First-principles data

- In2SeS (P-3m1, trigonal), two-dimensional structure, 2 layers: HSE06@PBE electron affinity (EA) 4.57 eV
- orthorhombic SnSe (Pnma, orthorhombic), two-dimensional structure, 3 layers: DFT-r2SCAN electron affinity (EA) 3.55 eV [experiment: SnSe (orthorhombic (GeS-type, Pnma)): electron affinity = 4.03 eV ((100) face, photoemission plus optical absorption)]
- GaBNP (R3m), (11-20) surface, 9.6 Å film: HSE06@PBE electron affinity (EA) 3.82 eV
- InGa2N3 (indium gallium nitride) (Cmc21, orthorhombic), (100)-oriented surface, 14.9 Å film: DFT-PBEsol electron affinity (EA) 4.94 eV
- SnGeSi (C2/m, monoclinic), (001)-oriented surface, 10.6 Å film, hydrogen-capped: DFT-HSE06 electron affinity (EA) 3.48 eV
- Cd2ZnS2Se (I-4m2, tetragonal), (100)-oriented surface, 8.1 Å film: PBEsol+D3 electron affinity (EA) 4.04 eV
- SnSi3 (P3m1), (11-20) surface, 4.0 Å film, hydrogen-capped: DFT-PBEsol electron affinity (EA) 2.82 eV
- Ge2SSe (Pmc21), sheet, 2 layers: HSE06@PBE (remark: doubtful) electron affinity (EA) 3.21 eV
- gamma-AlH3, (010)-oriented surface, 7.3 Å film: DFT-PBEsol (remark: doubtful: the cells may differ in a second way, such as a distortion that only some of them made, so their differences needn't come from the stated change) electron affinity (EA) 4.39 eV
- Au2O3 (gold oxide) (Fdd2, orthorhombic), (010)-oriented surface, 6.4 Å film: DFT-r2SCAN electron affinity (EA) 6.36 eV
- Cs2GeCl6 (Fm-3m), (111) surface, 5.9 Å film: DFT-HSE06 electron affinity (EA) 3.67 eV
- W2Mo2Se7Te (Pm, monoclinic), two-dimensional structure, 2 layers: PBE+D3(BJ) (remark: doubtful) electron affinity (EA) 3.99 eV
- ScGaZnO4 (scandium gallium zinc oxide) (R3m, rhombohedral), (11-20)-oriented surface, 4.9 Å film: DFT-PBEsol electron affinity (EA) 3.30 eV
- wolframite-type ScNbO4, (001)-oriented surface, 10.1 Å film: DFT-r2SCAN electron affinity (EA) 3.54 eV
- Bi2Sb2Se3Te3 (Cm, monoclinic), two-dimensional structure, 1 layer: r²SCAN+D3(BJ) (remark: doubtful) electron affinity (EA) 4.75 eV
- zinc-blende AlP (F-43m, cubic), (110)-oriented surface, 9.6 Å film: DFT-PBE electron affinity (EA) 4.71 eV
- CdCl2 (cadmium chloride) (Pnnm, orthorhombic), (001)-oriented surface, 3.9 Å film: DFT-HSE06 electron affinity (EA) 4.14 eV
- cubic GaSb, (110)-oriented surface, 8.6 Å film: DFT-PBEsol electron affinity (EA) 4.05 eV [experiment: electron affinity = 4.06 eV (single crystal, (110) face, photoelectric threshold minus gap)]
- HfSnMoS6 (hafnium tin molybdenum sulfide), two-dimensional structure: DFT-PBEsol electron affinity (EA) 5.49 eV
- SbAs (R3m), (11-20) surface, 14.2 Å film: r²SCAN+D4 electron affinity (EA) 4.62 eV
- CuPt-ordered Ga2AsSb (R3m), (11-20) surface, 8.5 Å film: DFT (LDA) electron affinity (EA) 4.09 eV
- Sb2S3 (Pnma), sheet, 1 layer: DFT-PBE electron affinity (EA) 4.39 eV
- corundum-type Ga2O3, (0001)-oriented surface, 6.7 Å film: HSE06@PBE electron affinity (EA) 3.63 eV [experiment: Ga2O3 (C2/m): electron affinity = 4 eV (approximate)]
- Cd3ZnS2Se2 (Cm, monoclinic), (010)-oriented surface, 4.2 Å film: DFT-PBE electron affinity (EA) 3.81 eV